TlCuS (P4/nmm): theory against experiment

Lattice constant c
- measured: 8.123 Å (X-ray diffraction)
- calculated, r²SCAN+rVV10: 8.252 Å

Formation energy
- measured: -88.31 kJ/mol, or -0.3051 eV/atom (formation enthalpy, 298 K, EMF of cells with a Cu+ solid electrolyte)
- calculated, r2SCAN: -0.337 eV/atom
- calculated, HSE06+D3: -0.329 eV/atom
- calculated, rVV10: -0.295 eV/atom
- calculated, r²SCAN+rVV10: -0.335 eV/atom
- calculated, LDA: -0.299 eV/atom

Lattice constant a
- measured: 3.922 Å (X-ray diffraction)
- calculated, r²SCAN+rVV10: 3.855 Å